HSE06 gives Al2PdPt2Zr3Mg in No. 38 a computed band gap of 0.00 eV. PBEsol+DMFT predicts that Pb2RuNaO6(001) surface in No. 14 (8.1 Å film) has a computed band gap of 0.00 eV. LDA gives a sheet of α-SnO in P4/nmm (2 layers) a computed band gap of 0.83 eV. When SnO (P4/nmm) is measured, the optical gap is 4.2 eV (nanostructure, 1 layer, electron energy-loss onset). vdW-DF2 predicts that WV3Ti2 in No. 166 has a computed band gap of 0.00 eV. HSE06 predicts that a (110) film of CuAu5Sn4 (about 12 Å thick, with Si for the outermost Sn) has a computed band gap of 0.00 eV. r2SCAN+rVV10+SOC predicts that In2Sc3Te6(110) surface in No. 12 (11.9 Å film) has a computed band gap of 0.15 eV. PBEsol predicts that Ag3Zn3Al2 in C2/m has a computed band gap of 0.00 eV. WC predicts that scandium antimonide(11-20) surface in No. 194 (6.1 Å film) has a computed band gap of 0.00 eV.